DFT results

GaNbO4 (space group Cmmm); DFT (PBEsol); volume 10.9 Å³ per atom [expt.: GaNbO4 (C2): volume = 12.59 Å³/atom (diffraction)]